Simulation summary

MoNiP (Pnma, orthorhombic) / r²SCAN / V/N: 12.1 A^3/atom; vs measured: MoNiP (P-62m): volume 12.24 Å³/atom (diffraction)
HfTiRh2Si2 (Pmn21) / HSE / V/N: 14.9 A^3/atom
K₂CdSbH (P2₁/m, monoclinic) / PET-OMat-S (machine-learned potential) / V/N: 29.9 A^3/atom
HgMgZn2Te4 (Pm) / vdW-DF3-opt1 / V/N: 31.1 A^3/atom
Ba₃Nb₂SnO₉ (P3̄m1, trigonal) / GGA-PBEsol / V/N: 13.7 A^3/atom
Nb₆FeRu (Pm3̄, cubic) / GGA-PBEsol / V/N: 16.2 A^3/atom
Sc₃MoN₄ (P2/c, monoclinic) / GGA-PBEsol / V/N: 10.6 A^3/atom
Ge₆AsNO₈F₆ (R3, rhombohedral) / rev-vdW-DF2 / V/N: 16.0 A^3/atom
cubic K₂ReBr₆ / r²SCAN (remark: not the ground state) / V/N: 31.6 A^3/atom; vs measured: volume 31.65 Å³/atom (diffraction)
ordered W₀.₆Mo₀.₄SSe (Cm, monoclinic) / MACE-MPA-0+D3(BJ) (machine-learned potential) / V/N: 18.9 A^3/atom
V₂Co₂Au (P4/mbm, tetragonal) / MACE-MPA-0 (machine-learned potential) / V/N: 12.9 A^3/atom
Sc2V2AsP3O16 (Cm) / r²SCAN / V/N: 11.5 A^3/atom
Ga₆PNAs₃Sb (Pm, monoclinic) / r²SCAN / V/N: 21.0 A^3/atom
Mg₄ScZn₅ (P4/mmm, tetragonal) / GGA-PBEsol / V/N: 17.3 A^3/atom
K₂NaZnF₆ (Fm3̄m, cubic) / GGA-PBEsol / V/N: 14.3 A^3/atom
Na₃BaCa₂Sb₂Bi (Amm2, orthorhombic) / PET-OMAD-S+D3(BJ) (machine-learned potential) / V/N: 28.6 A^3/atom
MgSn₅Te₆ (C2/m, monoclinic) / PET-OMAD-S (machine-learned potential) / V/N: 30.2 A^3/atom
ZnPbF₆ (R3̄, rhombohedral) / GGA-PBEsol / V/N: 14.3 A^3/atom; vs measured: volume 13.86 Å³/atom (diffraction)
NbCo (Pnma) / MACE-MPA-0 (machine-learned potential) / V/N: 14.5 A^3/atom
TiMo6 (Fmmm) / GGA-PBEsol / V/N: 15.3 A^3/atom
SrY₂Ni₄Ga₂ (C2/m, monoclinic) / r2SCAN+rVV10 / V/N: 18.3 A^3/atom
Co2CuAg4Al (P4mm) / MACE-MPA-0 (machine-learned potential) / V/N: 14.9 A^3/atom
MgHg₂S₃ (Cmc2₁, orthorhombic) / PET-MAD-S 1.6 (machine-learned potential) / V/N: 25.0 A^3/atom
InAl3As3Sb (Cm) / HSE / V/N: 25.8 A^3/atom
LaTl₅S₄ (C2/m, monoclinic) / GGA-PBEsol / V/N: 28.9 A^3/atom
Ca2RhN2 (I4/mmm) / optB88-vdW / V/N: 16.0 A^3/atom
Rb4Zn2PbSn (Amm2) / vdW-DF-cx / V/N: 37.6 A^3/atom
Y₆LuGaO (F4̄3m, cubic) / r²SCAN / V/N: 26.2 A^3/atom
Au4Cu2Li3 (C2/m) / r2SCAN+SOC / V/N: 14.6 A^3/atom
Hf₄NiGe (I422, tetragonal) / r²SCAN / V/N: 18.5 A^3/atom
NaLiZnTe2 (P3m1) / PBE0 / V/N: 26.4 A^3/atom
ordered Sn₀.₂₅Ge₀.₅Si₀.₂₅O₂ (P2/m, monoclinic) / vdW-DF3-opt1 / V/N: 9.7 A^3/atom